Calculated properties

At the PBEsol level, Ga$_{2}$Al$_{2}$PSb$_{3}$ [Pmm2] shows a bulk modulus of 59 GPa.

At the MACE-MPA-0 (machine-learned potential) level, Pb$_{3}$SrO$_{4}$ [Cmmm] shows a bulk modulus of 89 GPa.

Experimentally, unstrained ZnS (P63mc) has a volume of 19.81 Å³/atom (diffraction). At the optB88-vdW level, wurtzite zinc sulfide (uniaxially strained by -0.8% along [11$\bar{2}$0]) shows a volume of 20.4 Å³/atom.

At the HSE06+D3(BJ) level, Zr3S4Te2 [P3m1] shows a lowest optical phonon at the zone centre (negative if imaginary) of 27.31 cm⁻¹.